DFT results

crystal & space group & system & method & remark & result & experimental value \\
\hline
InBi$_2$SbTe$_6$ & - & neutral antimony on the tellurium site (next to 1 Bi and 2 In) in a sheet, 20-atom supercell & DFT (PBE) & - & thickness d from the bottommost to the topmost atom 7.684 Å; mean outward relaxation of the nearest neighbours around the defect 0.067 Å; displacement d$_{max}$ of the most displaced host atom 0.461 Å & - \\
ordered NiGe$_{0.5}$Si$_{0.5}$ & #26 & (010) surface, film thickness 16.9 Å & revPBE & doubtful: it includes the strain energy of another functional's geometry & surface energy per unit area 1.86 J/m² & - \\
AlAuTe$_2$ & #156 & - & DFT (PBEsol) & without LO-TO splitting & highest Γ-point phonon frequency 311 cm^-1 & - \\
ordered PbSe$_{0.25}$S$_{0.75}$ & #221 & - & HSE06 hybrid DFT & - & calculated band gap 0.92 eV & - \\
Ti$_5$S$_8$ & #12 & chlorine atom occupying a sulfur lattice site (site 2 of 3), substituted fraction x = 1/16 & vdW-DF-C09 & - & mean density of states in a window of roughly ±0.4 eV centred on E$_F$ 0.559 states/eV per atom & - \\
NiCoSi$_2$ & #4 & (100) surface, film thickness 8.8 Å & DFT-LDA & - & E$_{vac}$ − E$_F$ 5.20 eV & - \\
clinopyroxene magnesium metagermanate & #15 & (001) surface, film thickness 5.1 Å & HSE06@PBE & - & calculated band gap 4.42 eV & bulk MgGeO3 (Pbca): optical gap = 5.68 eV (polycrystal, 295 K, diffuse reflectance) \\
B20 manganese silicide & - & (001) surface, film thickness 4.5 Å & SevenNet-0 (machine-learned potential) & doubtful & surface energy per unit area 1.69 J/m² & - \\
Rb2CO3 & P63/mcm & (10-11) surface, 4.1 Å film & r2SCAN meta-GGA & - & E$_{vac}$ − E$_{CBM}$ 0.35 eV & - \\
MgZn4SSe4 & R3m & (11-20) surface, 4.0 Å film & DFT (PBEsol) & - & E$_{vac}$ − E$_{CBM}$ 3.40 eV & - \\
B2 AgSc & #221 & (110) surface, film thickness 9.6 Å & DFT (PBEsol) & - & mean density of states in a window of roughly ±0.2 eV centred on E$_F$ 1.062 states/eV per atom & - \\
tetragonal tungsten silicide & - & (001) surface, film thickness 3.9 Å & DFT (PBEsol) & - & E$_{vac}$ − E$_F$ 4.52 eV & WSi2 (I4/mmm): work function = 4.7 eV (approximate mid-value of reported values) \\